Formula	Space group	System	Functional	Result	lab value
CaCrO$_{3}$	Pnma	-	PBE+U	lattice constant a 5.470 Å; lattice constant b 7.527 Å; lattice constant c 5.313 Å	a = 5.322 Å (neutron powder diffraction, on the paper's own axes)
barium diazenide (BaN$_{2}$)	C2/c	-	DFT-r2SCAN	lattice constant a 7.163 Å; lattice constant b 4.407 Å; lattice constant c 7.261 Å; density 4.955 g/cm³; mean distance to the nearest neighbour 1.695 Å; β of the conventional cell 104.8 °	a = 7.171, b = 4.395, c = 7.236 Å (powder X-ray diffraction, on the paper's own axes)
thortveitite-type zinc pyrovanadate	-	at 6 GPa	DFT-PBE	lattice constant a 6.442 Å; lattice constant b 8.448 Å; lattice constant c 4.975 Å; density 4.351 g/cm³; mean distance to the nearest neighbour 1.770 Å; shortest distance from O to its first shell of neighbours 1.704 Å	-
VPt6Si6	P6/mmm	at 10 GPa	DFT-PBEsol	lattice constant a 5.352 Å; lattice constant c 7.570 Å; density 12.29 g/cm³; mean distance to the nearest neighbour 2.451 Å; mean distance from the V site to its 2 nearest neighbours 2.563 Å	-
LaFe$_{9}$Ga$_{4}$C	I4/mcm	-	DFT-PBE	lattice constant a 8.354 Å; lattice constant c 11.63 Å	-
Ga$_{2}$NP	P3m1	-	DFT-PBEsol	lattice constant a 3.513 Å; lattice constant c 17.35 Å; density 4.956 g/cm³; mean distance to the nearest neighbour 2.087 Å	-
LuTa$_{3}$O$_{9}$	P2$_{1}$/m	-2.25% biaxial strain in the (100) plane	DFT-r2SCAN	lattice constant a 5.287 Å; lattice constant b 7.254 Å; lattice constant c 8.044 Å; density 9.284 g/cm³; mean distance to the nearest neighbour 1.951 Å; shortest distance from Lu to its first shell of neighbours 2.276 Å	-
LaYPt4Ga4	P4mm	at 12 GPa	DFT-PBEsol	lattice constant a 4.045 Å; lattice constant c 10.50 Å; density 12.44 g/cm³; mean distance to the nearest neighbour 2.559 Å; shortest distance from Pt to its first shell of neighbours 2.352 Å; longest distance from Pt to its first shell of neighbours 2.498 Å	-
Sr$_{2}$HfSnO$_{6}$	C2/m	+2% biaxial strain in the (001) plane	DFT-PBE	lattice constant a 10.22 Å; lattice constant b 5.918 Å; lattice constant c 5.803 Å; density 6.679 g/cm³; mean distance to the nearest neighbour 2.184 Å; shortest distance from Hf to its first shell of neighbours 2.093 Å	-
Cs$_{2}$LiGaH$_{4}$F$_{2}$	C2/m	+1% uniaxial strain along [001]	DFT-PBEsol	lattice constant a 10.61 Å; lattice constant b 6.014 Å; lattice constant c 5.007 Å; density 3.997 g/cm³; mean distance to the nearest neighbour 2.046 Å; shortest distance from H to its first shell of neighbours 1.724 Å	-
MoCr$_{3}$O$_{8}$	P2/m	-1.6% uniaxial strain along [001]	DFT-PBEsol	lattice constant a 4.558 Å; lattice constant b 2.885 Å; lattice constant c 8.879 Å; density 5.405 g/cm³; mean distance to the nearest neighbour 1.889 Å; shortest distance from Mo to its first shell of neighbours 1.897 Å	-
MnPdPtNi	Pmmm	at 8 GPa	DFT-PBE	lattice constant a 3.658 Å; lattice constant b 3.803 Å; lattice constant c 3.835 Å; density 12.92 g/cm³; mean distance to the nearest neighbour 2.639 Å; shortest distance from Pt to its first shell of neighbours 2.639 Å	-
CsInCl$_{4}$	P4$_{2}$/nmc	-2.25% biaxial strain in the (001) plane	DFT-PBEsol	lattice constant a 7.025 Å; lattice constant c 8.833 Å; density 2.968 g/cm³; mean distance to the nearest neighbour 2.561 Å; shortest distance from Cs to its first shell of neighbours 3.557 Å; longest distance from Cs to its first shell of neighbours 3.557 Å	-
Fe$_{2}$Co$_{21}$B$_{6}$	Fm$\bar{3}$m	-	DFT-PBE	lattice constant a 10.41 Å	-
Ni$_{3}$Sn$_{2}$Bi$_{2}$	Cm	-2% uniaxial strain along [100]	DFT-PBE	lattice constant a 12.44 Å; lattice constant b 4.176 Å; lattice constant c 5.499 Å; density 9.981 g/cm³; mean distance to the nearest neighbour 2.640 Å; shortest distance from Ni to its first shell of neighbours 2.545 Å	-
K$_{2}$Fe$_{5}$Sn$_{3}$	I4/mmm	-	DFT-PBE	lattice constant a 4.519 Å; lattice constant c 21.84 Å	-
Ag$_{3}$Cu$_{3}$Sn$_{2}$	Amm2	+1.6% biaxial strain in the (001) plane	DFT-PBEsol	lattice constant a 4.528 Å; lattice constant b 5.883 Å; lattice constant c 9.829 Å; density 9.534 g/cm³; mean distance to the nearest neighbour 2.717 Å; shortest distance from Ag to its first shell of neighbours 2.730 Å	-
wurtzite boron monoarsenide	-	-1.2% biaxial strain in the (0001) plane	DFT-PBEsol	lattice constant a 3.321 Å; lattice constant c 5.575 Å; density 5.347 g/cm³; mean distance to the nearest neighbour 2.045 Å; shortest distance from B to its first shell of neighbours 2.045 Å; longest distance from B to its first shell of neighbours 2.078 Å	unstrained BAs (zincblende, F-43m): density = 5.22 g/cm³ (300 K)
Ni6BSi2	P-62m	-	DFT-PBE	lattice constant a 6.134 Å; lattice constant c 2.855 Å; density 7.481 g/cm³; mean distance to the nearest neighbour 2.237 Å; shortest distance from Ni to its first shell of neighbours 2.071 Å; longest distance from Ni to its first shell of neighbours 2.855 Å	a = 6.105, c = 2.895 Å (diffraction)
W$_{2}$MoGeSi$_{5}$	Cm	-	DFT-PBE	lattice constant a 12.14 Å; lattice constant b 4.592 Å; lattice constant c 4.581 Å; density 8.956 g/cm³; mean distance to the nearest neighbour 2.610 Å; β of the conventional cell 100.8 °	-
nickel(II) tungstate (NiWO$_{4}$)	P2/c	-2.4% uniaxial strain along [100]	DFT-PBE	lattice constant a 4.504 Å; lattice constant b 5.765 Å; lattice constant c 4.990 Å; density 7.858 g/cm³; mean distance to the nearest neighbour 1.895 Å; shortest distance from Ni to its first shell of neighbours 2.034 Å	NiWO4 (P2/c): a = 4.599, b = 5.664, c = 4.91 Å (powder X-ray diffraction, on the paper's own axes)
Au6CSi2	P-62m	at 4 GPa	DFT-PBEsol	lattice constant a 7.638 Å; lattice constant c 2.773 Å; density 14.81 g/cm³; mean distance to the nearest neighbour 2.452 Å; shortest distance from C to its first shell of neighbours 2.221 Å; longest distance from C to its first shell of neighbours 2.221 Å	-
CuO	P42/mmc	-	DFT-PBE	lattice constant a 2.952 Å; lattice constant c 5.161 Å; density 5.873 g/cm³; mean distance to the nearest neighbour 1.960 Å; shortest distance from O to its first shell of neighbours 1.960 Å; longest distance from O to its first shell of neighbours 1.960 Å	CuO (tenorite, C2/c): density = 6.4 g/cm³
CoPt$_{2}$NiSi$_{4}$	Pm	+1% biaxial strain in the (001) plane	DFT-PBE	lattice constant a 5.427 Å; lattice constant b 3.462 Å; lattice constant c 5.855 Å; density 9.361 g/cm³; mean distance to the nearest neighbour 2.331 Å; shortest distance from Co to its first shell of neighbours 2.290 Å	-
CuAu-ordered Al$_{0.5}$Ga$_{0.5}$N	P$\bar{4}$m2	-1% biaxial strain in the (001) plane	DFT-PBEsol	lattice constant a 3.111 Å; lattice constant c 4.472 Å; density 4.785 g/cm³; mean distance to the nearest neighbour 1.903 Å; shortest distance from Al to its first shell of neighbours 1.890 Å; longest distance from Al to its first shell of neighbours 1.890 Å	-
Mo2ReS8W	Pmm2, no. 25	-	r2SCAN+D3(BJ)	lattice constant a 3.164 Å; lattice constant b 12.31 Å; lattice constant c 5.503 Å; density 6.342 g/cm³; mean distance to the nearest neighbour 2.391 Å; shortest distance from Re to its first shell of neighbours 2.362 Å	-
Ni5Cu3In4	P3m1	-1% uniaxial strain along [0001]	DFT-PBEsol	lattice constant a 4.251 Å; lattice constant c 10.46 Å; density 9.568 g/cm³; mean distance to the nearest neighbour 2.553 Å; shortest distance from Ni to its first shell of neighbours 2.541 Å; longest distance from Ni to its first shell of neighbours 3.051 Å	-
ordered Hf$_{0.2}$Zr$_{0.8}$O$_{2}$	I4/mmm	-0.75% biaxial strain in the (001) plane	DFT-PBEsol	lattice constant a 3.549 Å; lattice constant c 25.37 Å; density 7.310 g/cm³; mean distance to the nearest neighbour 2.179 Å; shortest distance from O to its first shell of neighbours 2.172 Å; longest distance from O to its first shell of neighbours 2.185 Å	-
In2GaSb2Bi	Imm2	-1.5% uniaxial strain along [001]	DFT-PBEsol	lattice constant a 4.597 Å; lattice constant b 4.615 Å; lattice constant c 18.96 Å; density 6.207 g/cm³; mean distance to the nearest neighbour 2.765 Å; shortest distance from Ga to its first shell of neighbours 2.701 Å	-
La$_{2}$AlRuO$_{6}$	P4/mmm	at 3 GPa	DFT (LDA)	lattice constant a 3.808 Å; lattice constant c 7.600 Å; density 7.560 g/cm³; mean distance to the nearest neighbour 2.033 Å; shortest distance from Al to its first shell of neighbours 1.819 Å; longest distance from Al to its first shell of neighbours 1.904 Å	-
Y2ScAlO6	P4/mmm	-	DFT-PBE	lattice constant a 3.897 Å; lattice constant c 7.663 Å; density 4.932 g/cm³; mean distance to the nearest neighbour 2.048 Å	-
lanthanum lutetium oxide (LaLuO$_{3}$)	P3m1	+0.75% uniaxial strain along [11-20]	DFT-PBEsol	lattice constant a 3.717 Å; lattice constant c 5.854 Å; density 8.518 g/cm³; mean distance to the nearest neighbour 2.252 Å; shortest distance from La to its first shell of neighbours 2.319 Å; longest distance from La to its first shell of neighbours 2.622 Å	-